First-principles data

Within PBEsol+D3(BJ), CdPbTe2 in P3m1 is found to have an atomic volume of 39 Å³/atom.
WZrS4 in P-6m2 (+1.5% biaxial strain in the (0001) plane) was studied in GFN1-xTB (tight binding) (remark: doubtful: it relaxed to a cell whose proportions differ from the given one's by over 8%), where its atomic volume equals 19 Å³/atom.
ilmenite-type ZnSnO3 (at p = 4.5 GPa) was studied in DFT-LDA, where its atomic volume equals 11 Å³/atom.
La2ScAlO6 in P4/mmm was studied in DFT (PBE), where its atomic volume equals 12 Å³/atom.
Within DFT (PBEsol), Pb2AlBiO6 in Fm-3m (at p = 6 GPa) is found to have an atomic volume of 12 Å³/atom.
Sr2OI2 in Cmmm was studied in DFT (PBE), where its atomic volume equals 32 Å³/atom. Measurements on Sr2OI2 (Ibam) find a volume of 31.09 Å³/atom (173 K, diffraction).
Cs2SnBr3I3 in Fmm2 (+2.25% biaxial strain parallel to (001)) was studied in PET-MAD-S 1.6+D3(BJ) (machine-learned potential), where its atomic volume equals 40 Å³/atom.
Within DFT (PBE), Ba3AlAs3 in Cmce is found to have an atomic volume of 33 Å³/atom. When it is measured, the volume is 32.33 Å³/atom (200 K, diffraction).
Within r²SCAN+rVV10, Ru4Ir in P-3m1 (-1.5% strain applied along the [0001] axis) is found to have an atomic volume of 14 Å³/atom.
Within BLYP, TaNb5P6 in R32 (at p = 3 GPa) is found to have an atomic volume of 17 Å³/atom.
cubic perovskite LaAlO3 (at p = 9 GPa) was studied in r²SCAN+D3(BJ), where its atomic volume equals 10 Å³/atom. In the lab, LaAlO3 (Pm-3m) at ambient pressure shows a volume of 11.08 Å³/atom (diffraction).
Within DFT (PBE), A15 Mo3Ga in Pm-3n is found to have an atomic volume of 15 Å³/atom. Experimentally, it has a volume of 15.06 Å³/atom (40 K, diffraction).
MgGeN2 in P21/c (-2% biaxial strain parallel to (010)) was studied in RPBE, where its atomic volume equals 13 Å³/atom.
Within DFT (PBEsol), KY2CuS4 in Cmcm (+0.5% biaxial strain parallel to (001)) is found to have an atomic volume of 22 Å³/atom. Experimentally, unstrained KY2CuS4 (Cmcm) has a volume of 22.50 Å³/atom (diffraction).
In3GaSb4 in R3m (+2.25% strain applied along the [0001] axis) was studied in DFT (PBE), where its atomic volume equals 35 Å³/atom.
Within DFT (PBE), InAlN2 in P3m1 (+3% uniaxial strain along [0001]) is found to have an atomic volume of 13 Å³/atom.